Computed values

formula & space group & system & theory & remark & result & measured \\
\hline
Ge3Si & P3m1 & In_Ge (site 2 of 6), 1 of 24 replaced & rSCAN & - & calculated widest gap near the Fermi level 0.212 eV; calculated gap between filled and empty levels 0.000 eV & - \\
ferroelectric orthorhombic ZrO2 & - & (1 0 0) surface, 5.3 Å thick film & DFT (PBEsol) & - & ionization energy 7.37 eV & - \\
LuAlO3 & R3c & - & SevenNet-l3i5 (machine-learned potential) & - & volume 10.3 Å³/atom & - \\
wurtzite InN & - & (11-20) surface, 9.0 Å thick film & r2SCAN+D3(BJ) & - & calculated band gap 0.56 eV & bulk InN (P63mc): band gap = 0.7 eV (300 K, direct) \\
Sr2Pb2Bi3Cl3 & Cm & - & DFT (PBE) & - & volume 35.0 Å³/atom & - \\
HfSeTe & P3m1 & - & MS2 & - & density of states within about 0.2 eV of the Fermi level 0.148 states/eV per atom & - \\
FeSi-type CoSi & - & neutral Si_Co, cell size N_atoms = 32 & DFT (PBE) & - & mean outward shift of the defect site's first shell of neighbours 0.022 Å; largest shift of a host atom 0.147 Å & - \\
Mg2TiGeO6 & R3 & - & r2SCAN meta-GGA & doubtful: it includes the strain energy of another functional's geometry & energy of formation -2.82 eV/atom & - \\
RuRhAgAl & F-43m & Fe_Ru, 1 of 8 replaced & DFT (PBEsol) & doubtful: it includes the strain energy of another functional's geometry & substitution energy -0.34 eV & - \\
Ga4Al4P5As3 & P1 & neutral V_Ga (site 1 of 4), cell size N_atoms = 32 & r2SCAN+D3(BJ) & - & largest spin moment on one atom 0.203 μB & - \\
HfSn3Se8 & P-3m1 & 2D slab, 3-layer & HSE06@PBE & - & ionization energy 6.41 eV & - \\
hexagonal antiperovskite Ba3NBi & - & (10-10) surface, 6.7 Å thick film & AM05 & - & ionization energy 2.36 eV & - \\
CaCdSn & P31m & neutral Sn vacancy (next to 6 Ca and 3 Cd), 27-atom cell & LAK & - & density of states within about 0.4 eV of the Fermi level 0.199 states/eV per atom & - \\
PbSnO2 & Imma & - & DFT (PBE) & - & calculated smallest direct gap 1.734 eV & - \\
AlCu & P-6m2 & (11-20) surface, 11.0 Å thick film & r2SCAN meta-GGA & - & work function 4.10 eV & - \\
Ge4Te3S & R3m & - & DFT (PBE) & - & density 5.488 g/cm³; mean distance to the nearest neighbour 2.669 Å; lattice constant a 8.306 Å; lattice constant c 10.72 Å; mean distance from Te to its 3 nearest neighbours 2.904 Å; mean distance from S to its 3 nearest neighbours 2.486 Å & - \\
alpha-quartz SiO2 & P3221 & (0001) surface, 9.1 Å film & DFT (PBE) & - & electron affinity 4.55 eV & SiO2 (phase not stated): electron affinity = 0.9 eV \\
Be5Fe2Al4 & C2/m & Zn substituting for Be (site 3 of 3), 1 in 15 & vdW-DF-cx & - & density of states within about 0.4 eV of the Fermi level 0.380 states/eV per atom & - \\
HfSiO4 & Cmmm & (0 1 0) surface, 13.0 Å thick film & DFT-LDA & doubtful: it includes the strain energy of another functional's geometry & surface energy 1.65 J/m2 & - \\
ZnS & P3m1 & neutral V_Zn (site 1 of 8), cell size N_atoms = 48 & DFT (PBE) & - & mean outward shift of the defect site's first shell of neighbours -0.037 Å; largest shift of a host atom 0.082 Å & - \\
InAlNSb & R3m & S substituting for Sb, 1 in 7 & TPSS & doubtful: it includes the strain energy of another functional's geometry & substitution energy -2.14 eV & - \\
orthorhombic Sb2Se3 & Pnma & sheet, 1 layer & SevenNet-0+D3(BJ) (machine-learned potential) & - & energy of formation -0.18 eV/atom & - \\
cubic ZnSe & - & (1 1 0) surface, 10.0 Å thick film & PBEsol+D3(BJ) & - & electron affinity 3.82 eV & electron affinity = 4.12 eV ((110) face, photoemission ionisation energy minus band gap) \\
CuSiO3 & Pmma & 2D slab, 2-layer & DFT-LDA & not the ground state & net moment 0.00 μB/atom & - \\